Computed values

Formula	Space group	Case	measured	Method	Result
TaIrZn2	I-4m2	-	-	mBEEF	computed lowest direct band-gap energy E_dir 0.939 eV
Sc6As2S	C2/m	-	-	PET-OMat-S (machine-learned potential)	V/N 21 Å3/atom
PbBrI(110)	Pnma	d_slab = 10.0 Å	-	LDA	computed electronic band gap 2.5 eV
stannite-type Cu2ZnSnS4	-	-	Cu2ZnSnS4 (I-4): volume 20.02 Å³/atom (293 K, diffraction)	HSE06	V/N 20 Å3/atom